Simulation summary

[DFT-r2SCAN] ZrAgGa2 (P4/mmm): lowest optical phonon at the zone centre (negative if imaginary) = 90.88 cm⁻¹
[r2SCAN+D4] N (Immm), at 6 GPa: volume = 13.3 Å³ per atom
[DFT-r2SCAN] Ba1 Cu2 Mg1 (No. 166), with the lattice vectors of BaMgAu2: phonon-limited resistivity at 300 K = 28.4 μΩ cm
[TM] CdAt3 (C2): formation energy = -0.51 eV per atom
[DFT-PBEsol] Ni3In (P63/mmc), +4.5% biaxial strain in the (11-20) plane, other dimensions held: lowest optical phonon at the zone centre (negative if imaginary) = 79.09 cm⁻¹
[DFT-PBEsol] Pd2In3 (P-3m1), -2.4% biaxial strain in the (0001) plane: density of states within about 0.2 eV of the Fermi level = 0.271 states/eV per atom
[DFT-r2SCAN] Se4 Sn1 Zr1 (No. 82): volume = 33.0 Å³ per atom
[HSE06+D3(BJ)] Ge1 S6 Ti1 Zr1 (No. 156): electron effective mass = 0.42 electron masses
[DFT-PBEsol] Cu1 Pd2 Sn1 (No. 139), -3% isotropic strain within the (010) plane: lowest optical phonon at the zone centre (negative if imaginary) = 103.2 cm⁻¹
[PBEsol+D4] Cs3 F1 O4 Se1 (No. 215): Poisson's ratio (Hill average) = 0.316, longitudinal speed of sound in a polycrystal = 3.083 km/s, transverse speed of sound in a polycrystal = 1.599 km/s, elastic Debye temperature = 185.7 K
[DFT-r2SCAN] ordered CGe0.5Si3.5 (No. 44): density = 3.028 g/cm³, mean distance to the nearest neighbour = 2.136 Å, lattice constant a = 3.530 Å, lattice constant b = 3.566 Å, lattice constant c = 25.55 Å, mean distance from the C site to its 4 nearest neighbours = 2.049 Å
[PBEsol+DMFT] A15 Fe (No. 223): largest lasting moment of a d shell in the paramagnet = 1.855 μB, largest instantaneous moment of a d shell = 2.409 μB, mass enhancement of the quasiparticles = 4.633
[MACE-MPA-0+D3(BJ) (machine-learned potential)] Cd1 Li1 O4 P1 (No. 82): lowest optical phonon at the zone centre (negative if imaginary) = 128.6 cm⁻¹
[AM05+U] Ca4 Pt1 (No. 10): density of states within about 0.2 eV of the Fermi level = 0.678 states/eV per atom
[PBEsol+D3] Ca1 Ge1 (No. 63): volume = 23.6 Å³ per atom
[DFT-PBEsol] Cu1 Ge2 Hf1 Pd1 (No. 119): formation energy = -0.42 eV per atom
[r2SCAN+SOC] Co2 In3 (No. 164): density of states within about 0.2 eV of the Fermi level = 0.590 states/eV per atom, largest spin moment on one atom = 1.177 μB, largest orbital moment on one atom, in size = 0.077 μB
[DFT-PBEsol] Cu2 Ir2 Ni1 (No. 166): lowest optical phonon at the zone centre (negative if imaginary) = 70.26 cm⁻¹
[DFT-HSE06] ordered Hg0.5Zn0.5Te (No. 122), at a pressure of 1.5 GPa (remark: without LO-TO splitting): highest zone-center phonon = 187 cm⁻¹
[DFT-PBEsol] Co1 Ni1 P1 (No. 129): lowest optical phonon at the zone centre (negative if imaginary) = 103.2 cm⁻¹
[PBEsol+DMFT] InVO4 (Cmcm): largest lasting moment of a d shell in the paramagnet = 0.050 μB, largest instantaneous moment of a d shell = 1.478 μB
[r2SCAN+rVV10] Heusler Ru2MnGa (remark: not the ground state): density of states within about 0.2 eV of the Fermi level = 0.424 states/eV per atom, mean Fermi velocity = 3.735 10⁵ m/s, spin polarisation near the Fermi level = 70.31 %, largest spin moment on one atom = 3.013 μB
[SOGGA] SrCd2F6 (P-31m): volume = 16.6 Å³ per atom
[PBEsol+D3(BJ)] MgHgO2 (C2/c): electron effective mass = 0.42 electron masses
[WC] Pb1 Si1 Sn1 Sr2 (No. 6), +2.4% equibiaxial strain in (010), other strain components zero: density of states within about 0.2 eV of the Fermi level = 0.487 states/eV per atom
[DFT-HSE06] S2 Se2 Sn1 Ti1 (No. 156): calculated band gap = 0.74 eV
[TM] Bi1 Ta1 Ti2 (No. 123): formation energy = -0.16 eV per atom
[DFT (LDA)] WC-type ZrS (P-6m2), -1% biaxial strain in the (10-10) plane: volume = 16.9 Å³ per atom; vs expt.: unstrained ZrS (P4/nmm): volume = 19.88 Å³/atom (diffraction)
[PET-OMat-S (machine-learned potential)] Al1 La1 Pd2 (No. 59): formation energy = -0.88 eV per atom
[DFT-PBEsol] LaZrCo2Si2 (P-3m1), -3% biaxial strain in the (0001) plane, other dimensions held: lowest optical phonon at the zone centre (negative if imaginary) = 65.98 cm⁻¹
[DFT-r2SCAN] O2 Si1 (No. 20), +3.6% [100]/[010] shear strain: lowest optical phonon at the zone centre (negative if imaginary) = 54.86 cm⁻¹, mean electronic relative permittivity = 2.154, long-wavelength refractive index (mean over directions) = 1.468; vs expt.: unstrained O2 Si1 (amorphous, fused quartz): refractive index = 1.46 (visible); unstrained O2 Si1 (α-quartz, P3121): electronic permittivity = 2.4
[DFT-PBEsol] Pb5 Se3 Sn1 Te3 (No. 156): bulk modulus = 49 GPa